Calculated properties

PET-MAD-S 1.6 (machine-learned potential) predicts that cristobalite-type PNO in I212121 (-1% biaxial strain parallel to (010)) has a volume of 12.2 Å³ per atom. PBEsol gives InGa2AlP4 in P-42m a volume of 21.4 Å³ per atom. CHGNet 0.3.0 (machine-learned potential) predicts that Co3Al2Ge2 in Immm (+0.5% biaxial strain in the (100) plane) has a volume of 13.1 Å³ per atom. PET-OMAD-S (machine-learned potential) gives GaAl2BAs4 in P3m1 a volume of 20.5 Å³ per atom. HSE12s gives PdZr2 in I4/mcm a volume of 20.1 Å³ per atom. As measured, PdZr2 (I4/mmm) has a volume of 19.87 Å³/atom (diffraction). r2SCAN gives MgLaSn2 in P4/mmm a volume of 27.0 Å³ per atom. optB88-vdW predicts that Mg2AuIn in P4/mmm has a volume of 20.3 Å³ per atom. HSE06 gives EuGe2-type BaSi2 (-0.75% biaxial strain parallel to (10-10)) a volume of 25.1 Å³ per atom. As measured, unstrained BaSi2 (P-3m1) has a volume of 25.20 Å³/atom (diffraction). SevenNet-0+D3(BJ) (machine-learned potential) predicts that Ca3Ti2O7 in I4/mmm has a volume of 12.0 Å³ per atom. MACE-MPA-0 (machine-learned potential) gives AlB2-type CaSi2 (P = 10 GPa) a volume of 18.0 Å³ per atom. As measured, CaSi2 (P-3m1) at ambient pressure has a volume of 22.25 Å³/atom (diffraction). SOGGA gives YSi2 in P6/mmm (+0.8% uniaxial strain along [0001]) a volume of 18.5 Å³ per atom. When unstrained YSi2 (P6/mmm) is measured, the volume is 17.53 Å³/atom (diffraction). LDA gives wurtzite ZnSe in P63mc a volume of 22.2 Å³ per atom. When it is measured, the volume is 22.39 Å³/atom (diffraction). HSE06 gives LaAlIn2O6 in R-3 a volume of 13.8 Å³ per atom. HSE06 gives In7N3Sb4 in R3 (P = 2 GPa) a volume of 23.8 Å³ per atom. optB88-vdW gives zircon-type LuPO4 (P = 16 GPa) a volume of 10.7 Å³ per atom. In the lab, LuPO4 (I41/amd) at ambient pressure shows a volume of 11.40 Å³/atom (diffraction). GFN1-xTB (tight binding) gives Ga2O3 in R-3 (P = 3 GPa) a volume of 10.5 Å³ per atom. In the lab, Ga2O3 (C2/m) at ambient pressure shows a volume of 10.44 Å³/atom (273 K, diffraction). BEEF-vdW predicts that SrNiGe2 in R-3m has a volume of 21.0 Å³ per atom. PET-MAD-S 1.6 (machine-learned potential) gives ZnSiN2 in R-3m (+2.4% uniaxial strain along [0001]) a volume of 8.7 Å³ per atom. HSE06 gives WNbAl10 in P312 a volume of 15.6 Å³ per atom. GAM predicts that CsRbCdZnF6 in F-43m has a volume of 17.0 Å³ per atom. LDA predicts that β-CoAl has a volume of 10.9 Å³ per atom. MS1 gives K2ThSb2 in P-3m1 a volume of 38.6 Å³ per atom. BLYP gives Sn3HfO8 in Cmmm a volume of 13.0 Å³ per atom. HSE06 predicts that PdAuZn in I4mm (+2.25% biaxial strain parallel to (001)) has a volume of 15.6 Å³ per atom. HSE06 gives 4H-SiC in P63mc a volume of 10.3 Å³ per atom. Experimentally, SiC (R3m) has a volume of 10.33 Å³/atom (diffraction). PBEsol gives Al5PBi2Sb2 in R3m (+0.8% biaxial strain parallel to (0001)) a volume of 28.7 Å³ per atom. r2SCAN gives GaAl2As3 in C2221 a volume of 22.8 Å³ per atom. HSE06 gives Cs2AuCl in Fm-3m a volume of 39.6 Å³ per atom. PBEsol gives Li2InBiCl6 in R-3 a volume of 27.9 Å³ per atom. PBEsol predicts that YSc2InN4 in P4/mmm (-1% biaxial strain parallel to (001)) has a volume of 12.2 Å³ per atom. PBEsol gives InGaAlAs3 in P63mc a volume of 24.5 Å³ per atom. MACE-MPA-0+D3(BJ) (machine-learned potential) predicts that ScBrI2 in C2/m has a volume of 35.1 Å³ per atom.